Computed values

We ran PET-OMAD-S (machine-learned potential) on Hf4ZrN5 (space group Immm) (+1.5% biaxial strain in the (001) plane) and found that its mean atomic volume is 11.7 Å³ per atom.

In the lab, TaTe4 (P4cc) shows a volume of 28.89 Å³/atom (diffraction). When TaTe₄ (tantalum tetratelluride) (space group P4/mcc) is calculated with MACE-MPA-0 (machine-learned potential), the mean atomic volume is 29.8 Å³ per atom.

We ran PBE on MoTi₃Zr₃N₇ (space group Cm) and found that its mean atomic volume is 10.8 Å³ per atom.

We ran rVV10 on SnSeTe (space group P3̄m1) and found that its mean atomic volume is 30.9 Å³ per atom.

We ran PET-OMAD-S (machine-learned potential) on TiRh2CuAl8 (space group Cmmm) (-1.5% uniaxial strain along [001]) and found that its mean atomic volume is 17.0 Å³ per atom.

When TaNbAsP (space group Pc) (+0.8% biaxial strain in the (010) plane) is calculated with PBE, the mean atomic volume is 17.0 Å³ per atom.

We ran optB88-vdW on MoNbS₄ (space group P6̄m2) (under 0.5 GPa) and found that its mean atomic volume is 18.9 Å³ per atom.

We ran PET-OMat-S+D3(BJ) (machine-learned potential) on Tl₂Te₅ (space group I4/m) and found that its mean atomic volume is 33.7 Å³ per atom.

We ran PET-OMat-S (machine-learned potential) on ordered GaAs₀.₅Sb₀.₅ (space group Cm) and found that its mean atomic volume is 21.9 Å³ per atom.

We ran r2SCAN on Cd4S3Se (space group Pm) and found that its mean atomic volume is 26.2 Å³ per atom.

We ran rev-vdW-DF2 on Pb2SSe (space group P4/nmm) and found that its mean atomic volume is 27.9 Å³ per atom.

Measurements on ZnO (P63mc) find a volume of 11.90 Å³/atom (293 K, diffraction). We ran r2SCAN on zinc-blende ZnO and found that its mean atomic volume is 11.8 Å³ per atom.

We ran PBEsol on MoAl₆O₁₂ (space group R3̄) and found that its mean atomic volume is 9.1 Å³ per atom.

We ran MACE-MPA-0 (machine-learned potential) on Hf₂SrBaO₆ (space group P4/nbm) and found that its mean atomic volume is 14.4 Å³ per atom.

When Al₂Ti₅C₃ MAX phase (under biaxial strain of +1.5% in the (0001) plane) is calculated with PET-MAD-S 1.6 (machine-learned potential), the mean atomic volume is 13.5 Å³ per atom.

We ran PBE on Zr3HfO8 (space group I-42m) and found that its mean atomic volume is 11.5 Å³ per atom.

We ran PBE on MoFeAs₂ (space group Pmn2₁) (under biaxial strain of -3% in the (100) plane) and found that its mean atomic volume is 15.0 Å³ per atom.

When unstrained GaSe (P63/mmc) is measured, the volume is 24.13 Å³/atom (diffraction). When γ-GaSe (space group R3m) (-1% biaxial strain in the (0001) plane) is calculated with PBE+D3(BJ), the mean atomic volume is 24.2 Å³ per atom.

When NbHfN₂ (space group P4/mmm) (under uniaxial strain of +2% in the [100] direction) is calculated with PBEsol, the mean atomic volume is 11.0 Å³ per atom.

When Bi₂SnPb (space group R3m) is calculated with revPBE+D3(BJ), the mean atomic volume is 31.8 Å³ per atom.

When ordered Ge₀.₅Si₀.₅O₂ (space group C222₁) is calculated with optB88-vdW, the mean atomic volume is 13.3 Å³ per atom.

We ran PET-MAD-S 1.6 (machine-learned potential) on NbRuN₂ (space group P4/mmm) and found that its mean atomic volume is 10.3 Å³ per atom.

We ran PET-OMat-S+D3(BJ) (machine-learned potential) on CdI2-type hafnium disulfide (under uniaxial strain of +2% in the [112̄0] direction) and found that its mean atomic volume is 21.8 Å³ per atom.

As measured, TiSe (P63/mmc) has a volume of 17.06 Å³/atom (diffraction). When TiSe (titanium monoselenide) (space group Pm3̄m) is calculated with r2SCAN, the mean atomic volume is 16.4 Å³ per atom.